DFT results

| Formula | Symmetry | Case | Theory | Result | measured |
|---|---|---|---|---|---|
| GaN | - | - | PET-OMAD-S (machine-learned potential) | volume 11.4 Å³ per atom | volume 11.52 Å³/atom (diffraction) |
| InSe | - | sheet, +2.4% biaxial strain in its plane | HSE06 | electron affinity 4.54 eV | - |
| Rh | Fm-3m | - | r²SCAN | density of states within about 0.2 eV of the Fermi level 1.244 states/eV per atom; mean Fermi velocity 6.342 10⁵ m/s; shear modulus (Hill average) 163.9 GPa; Young's modulus (Hill average) 412.1 GPa; elastic constant C11 448.0 GPa; elastic constant C12 199.8 GPa | shear modulus 153 GPa, Young's modulus 378.93 GPa (polycrystal, 298 K), C11 413 GPa (single crystal), C12 194 GPa (single crystal) |
| PbFe2SnO6 | No. 123 | - | MACE-MPA-0 (machine-learned potential) | volume 12.2 Å³ per atom | - |